Calculations on Al6P2As3Sb (No. 8) with PW91 yield a theoretical smallest direct gap of 1.438 eV. With GGA-PBE, we obtain for silicon dioxide (No. 82) a theoretical smallest direct gap of 5.638 eV. Experimentally, SiO2 (P42/mnm) has an optical gap of 8.75 eV (single crystal, 290 K, optical absorption threshold). Calculations on a 2D form of cadmium(II) chloride (No. 166) (4 layers) with r2SCAN+D3(BJ) yield a theoretical smallest direct gap of 4.247 eV. In the lab, bulk CdCl2 (R-3m) shows a band gap of 6.4 eV (single crystal, near-normal-incidence reflectance). With B3LYP, we obtain for the (11-20) surface plane of LiCuS (No. 194) (3.9 Å film) a theoretical smallest direct gap of 3.863 eV.